Calculated properties

compound	space group	case	functional	remark	result	experimental value
RuFe4	Fmmm	+3.6% shear strain between [001] and [100]	MACE-MPA-0 (machine-learned potential)	-	E(ε) − E(0) 6.842 meV atom⁻¹; shear stress τ 4.869 GPa	-
Cd2SeTe	-	nanosheet	rev-vdW-DF2	-	mean distance to the closest neighbouring atom 2.826 Å; distance between the outermost atomic planes 9.858 Å; unit-cell parameter a 4.050 Å; cell parameter along the b axis 4.050 Å; average distance from the Cd site to its first coordination shell 2.853 Å	-
6H-silicon carbide	P63mc	initial structure: P63mc, variant 1	DFT (PBE)	doubtful: it includes the strain energy of another functional's geometry	total-energy difference E − E_Imm2 -677.3 meV atom⁻¹	-
Li2NF	P-6m2	under 15 GPa pressure	DFT (PBE)	-	D(E) averaged from about 0.2 eV below to about 0.2 eV above E_F 0.094 states/eV per atom	-
TlSe-type InGaSe2	I4/mcm	-	WC	-	formation energy per atom -0.47 eV per atom	-
beta-BaCu2S2	-	-	DFT (PBEsol)	-	compression modulus 78 GPa	-
CdTeMoO6	P-421m	-	rev-vdW-DF2	-	mean atomic volume 14.1 A^3/atom	volume 14.07 Å³/atom (293 K, diffraction)
SnReS3Se	P3m1	under 0.5 GPa pressure	DFT-LDA	-	magnetic moment per atom 0.14 μ_B/atom	-
Cs2Cd2Sb2SeS5	Cm	-	HSE06@PBE	-	calculated band gap 1.84 eV	-
TlNaBa2I6	P4/mmm	-	PET-MAD-S 1.6 (machine-learned potential)	-	mean atomic volume 59.2 A^3/atom	-
hcp silver	-	-	SevenNet-0 (machine-learned potential)	without LO-TO splitting	highest phonon wavenumber at q = 0 (without LO–TO splitting) 155 cm⁻¹	-
MgZnO2	R-3m	uniaxial [0001] strain of -3%	HSE06@PBE	-	calculated minimum direct energy gap 4.913 eV	MgZnO2 (alloy, P63mc): band gap 4.5 eV (film)
InGaAs2	Cm	uniaxial [010] strain of +2.4%	PET-OMat-S+D3(BJ) (machine-learned potential)	-	E(ε) − E(0) 3.609 meV atom⁻¹; uniaxial tensile stress (negative in compression) 1.843 GPa	-
simple cubic antimony	-	-	PBE+D4	-	avg. Fermi velocity v_F 15.83 10⁵ m/s	-
BeAl	P-6m2	under 4 GPa pressure	SevenNet-0 (machine-learned potential)	-	mean atomic volume 12.4 A^3/atom	-
Ba2ZrSnO6	Fm-3m	-	SevenNet-l3i5 (machine-learned potential)	-	mean atomic volume 15.0 A^3/atom	-
BiAlO3	R32	-	DFT (PBE)	-	directionally averaged hole effective mass (harmonic mean) 0.956 m0	-
SnHf3Se2Te6	P3m1	-	r2SCAN+rVV10	doubtful: it includes the strain energy of another functional's geometry	formation energy per atom -0.68 eV per atom	-
KScFe2O4	P4/mmm	-	PET-OMat-S (machine-learned potential)	-	isotropic shear modulus μ (Hill approximation) 31.63 GPa; Hill-averaged Young's modulus 82.80 GPa; C11 237.0 GPa; C12 114.0 GPa; C13 15.26 GPa; C33 63.98 GPa	-
WMoTe4	P-6m2	-	optB88-vdW	-	C33 41.47 GPa; C44 13.29 GPa; ν_H 0.226	-
InAl3O6	R3	+1.2% biaxial strain in the (0001) plane	HSE06@PBE	-	calculated minimum direct energy gap 5.335 eV	-
W6PtAl	Pm-3	-	LDA+SOC	-	D(E) averaged from about 0.2 eV below to about 0.2 eV above E_F 0.525 states/eV per atom	-
Be5S4Se	I-4m2	-	PET-OMAD-S (machine-learned potential)	-	mean atomic volume 14.7 A^3/atom	-
IrPt	R-3m	-	DFT-LDA	-	mean atomic volume 14.4 A^3/atom	-
CoNi2TiAl4	Pmmm	-	DFT (PBE)	-	D(E) averaged from about 0.2 eV below to about 0.2 eV above E_F 0.694 states/eV per atom	-
Cd3HgS3Se	P3m1	-	DFT-LDA	-	isotropic shear modulus μ (Hill approximation) 15.32 GPa; Hill-averaged Young's modulus 42.55 GPa; C11 84.89 GPa; C12 55.36 GPa; C13 49.29 GPa	-
B6N5P	Cm	-2% biaxial strain parallel to (010)	GFN1-xTB (tight binding)	-	directionally averaged hole effective mass (harmonic mean) 0.608 m0; E(ε) − E(0) 14.77 meV atom⁻¹; half-trace of the in-plane stress tensor (compression negative) -17.75 GPa	-
cobalt(II) iodide	P4/mmm	-	SCAN	not the ground state; doubtful: it includes the strain energy of another functional's geometry	formation energy per atom 0.15 eV per atom	CoI2 (hexagonal, P-3m1): formation enthalpy -85.8 kJ/mol (298 K)
cesium oxide	R-3m	-2% biaxial strain parallel to (0001)	DFT-LDA	-	calculated minimum direct energy gap 2.075 eV	unstrained Cs2O (R-3m): smallest direct gap 2.2 eV (powder, 4.2 K, optical absorption)
trigonal Te	P3221	-	PBE+D3(BJ)	-	mean atomic volume 32.1 A^3/atom	volume 33.77 Å³/atom (diffraction)
ε-iron monosilicide	-	+0.5% biaxial strain parallel to (111)	DFT (PBE)	-	unit-cell parameter a 4.455 Å; density 6.304 g/cc; mean distance to the closest neighbouring atom 2.276 Å; distance from silicon to the closest atom in its first coordination shell 2.268 Å; longest Si bond length in the first coordination shell 2.772 Å; out-of-plane strain normal to (111) -0.253 %	unstrained FeSi (B20, P213): a = 4.49 Å (powder, mechanically alloyed, formed alongside B2 Fe(Al,Si)); unstrained FeSi (cubic, P213): density 6.1 g/cm³ (298 K)
WMoS2Se2	P-6m2	-	r2SCAN meta-GGA	-	CBM effective mass 0.50 m0	-